Simulation summary

Sn2S3Se (C2/m, No. 12), two-dimensional crystal, 1-layer
functional: HSE06@PBE
computed direct gap Eg,dir: 1.798 eV

Na5LiC6 (Imm2), (010) surface, 6.1 Å film
functional: HSE06@PBE
computed direct gap Eg,dir: 4.681 eV

CaO, (001) slab, thickness t = 19.4 Å
functional: HSE06@PBE
computed direct gap Eg,dir: 4.333 eV
measured: bulk CaO (NaCl type, Fm-3m): smallest direct gap = 6.88 eV (single crystal, 2 K, direct gap at X point)

GaInS2 (Pmn21, No. 31), (100) slab, thickness t = 9.4 Å
functional: r2SCAN meta-GGA
computed direct gap Eg,dir: 1.843 eV

6H-CdI2 (P-3m1, No. 164), two-dimensional crystal, thickness of 4 layers
functional: DFT-LDA
computed direct gap Eg,dir: 2.154 eV
measured: CdI2 (P63mc): smallest direct gap = 3.8 eV (at an unstated temperature, by optical reflectivity, on a single crystal)

GeSiO4 (P21, No. 4), (001) slab, thickness t = 21.4 Å
functional: HSE06@PBE
computed direct gap Eg,dir: 4.673 eV

AlAs, (110) slab, thickness t = 6.0 Å
functional: HSEsol
computed direct gap Eg,dir: 1.191 eV
measured: bulk AlAs (F-43m): smallest direct gap = 2.9 eV (300 K)

stishovite (SiO2) (P42/mnm, No. 136), (110) slab, thickness t = 12.0 Å
functional: PW91
computed direct gap Eg,dir: 3.951 eV
measured: bulk SiO2 (P42/mnm): optical gap = 8.75 eV (single crystal, 290 K, optical absorption threshold)

MoSSe (Cm, No. 8)
functional: HSE06@PBE
computed direct gap Eg,dir: 1.838 eV

ScYCl6 (R3, No. 146), two-dimensional crystal, 1-layer
functional: HSE06 hybrid DFT
computed direct gap Eg,dir: 5.747 eV

InGa2P2As (Imm2, No. 44)
functional: DFT-LDA
computed direct gap Eg,dir: 0.499 eV

chalcopyrite AlCuSe2
functional: PBE+D3(BJ)
computed direct gap Eg,dir: 0.990 eV
measured: band gap = 2.71 eV (chalcopyrite)

Sb2Se2Te (R3m, No. 160), two-dimensional crystal, thickness of 2 layers
functional: PBE0@PBE
computed direct gap Eg,dir: 1.088 eV

LiInS2, (11-20) film, about 8 Å thick (on the ordered crystal's own axes), with Te for the outermost S
functional: PBE+D4
computed direct gap Eg,dir: 1.772 eV

Ga2TeS (R3m), sheet, 2 layers
functional: rev-vdW-DF2
computed direct gap Eg,dir: 0.288 eV

GaInSe2 (P-3m1, No. 164), two-dimensional crystal, thickness of 2 layers
functional: HSE06@PBE
computed direct gap Eg,dir: 1.761 eV